DFT results

Q: What does HSE06 give for Al2PAsO8 (Cmmm, orthorhombic) (under +1.2% shear between [001] and [100])?
A: The calculated energy band gap is 4.1 eV.

Q: What does LDA give for Hf4CuGa (I422) (on the lattice of Ta4CuGa)?
A: The calculated energy band gap is 0.0 eV.

Task: estimate the HSE06 result for Pt3Se4S4 (R3, rhombohedral).
Answer: calculated energy band gap 0.0 eV

Task: estimate the TASK result for Ga2AlN3 (I-4m2) (+1.6% uniaxial strain along [110]).
Answer: calculated energy band gap 3.5 eV
As measured, Ga2AlN3 (alloy, P63mc) has a band gap of 4.09 eV (film, photoluminescence peak).

Task: estimate the SOGGA11 result for ZnCdTe2 (Pmn2_1, orthorhombic).
Answer: calculated energy band gap 1.6 eV

Task: estimate the r²SCAN result for MoPt2-type VNi2 (-0.8% biaxial strain parallel to (001)).
Answer: calculated energy band gap 0.0 eV

Task: estimate the r²SCAN result for CsKZn2P2 (P-3m1, trigonal).
Answer: calculated energy band gap 0.9 eV

Task: estimate the HSE06 result for monoclinic Cu2SiS3 (Cc) (+3% biaxial strain in the (001) plane).
Answer: calculated energy band gap 2.4 eV
In the lab, unstrained Cu2SiS3 (Cc) shows a band gap of 2.56 eV (powder).

Task: estimate the LDA (VWN)+SOC result for cubic Laves phase NbCo2.
Answer: calculated energy band gap 0.0 eV
Experimentally, NbCo2 (Fd-3m) has a band gap of 0 eV (MgCu2 type, a metal, no gap).

Task: estimate the r²SCAN result for Rb3LuCl6 (R-3).
Answer: calculated energy band gap 5.8 eV

Task: estimate the HSE06 result for LaLuY2O6 (Pm, monoclinic) (+0.5% uniaxial strain parallel to [100]).
Answer: calculated energy band gap 5.4 eV

Task: estimate the r2SCAN+D4 result for NO2 (P-1) (at 2 GPa).
Answer: calculated energy band gap 2.6 eV

Task: estimate the GW (G₀W₀@r2SCAN) result for C2BiO3 (C2/m, monoclinic) (-0.8% biaxial strain parallel to (100)).
Answer: calculated energy band gap 4.1 eV

Q: What does LDA give for BeCdO2 (I-42d) (at 1.5 GPa)?
A: The calculated energy band gap is 1.4 eV.

Q: What does TASK give for InGa3Al2N6 (Pmm2, orthorhombic)?
A: The calculated energy band gap is 2.5 eV.

Q: What does r2SCAN+SOC give for Sc2MoAl2Ga (C2/m, monoclinic)?
A: The calculated energy band gap is 0.0 eV.

Task: estimate the r²SCAN result for Rb2Zn2OSe2 (C2/m, monoclinic) (-2% uniaxial strain parallel to [100]).
Answer: calculated energy band gap 2.6 eV

Task: estimate the r2SCAN+rVV10 result for TiCuPt (P6_3/mmc, hexagonal) (in the unit cell of TiIrPt).
Answer: calculated energy band gap 0.0 eV

Q: What does AK13 give for Ca2NiN2 (I4/mmm)?
A: The calculated energy band gap is 1.0 eV.

Task: estimate the HSE06 result for BeTe (P4_2/mnm, tetragonal).
Answer: calculated energy band gap 2.6 eV
Measurements on BeTe (F-43m) find a band gap of 2.8 eV.

Q: What does HSE06 give for In3RhGa2 (Immm, orthorhombic)?
A: The calculated energy band gap is 0.0 eV.

Q: What does HSE06 give for Ba2As (I4/mmm) (+1.5% biaxial strain in the (100) plane)?
A: The calculated energy band gap is 0.0 eV.

Task: estimate the HSE06 result for In2AlN3 (P-3m1) (at 6 GPa).
Answer: calculated energy band gap 2.5 eV

Task: estimate the rev-vdW-DF2 result for Ta4GeSi7 (P4mm, tetragonal).
Answer: calculated energy band gap 0.0 eV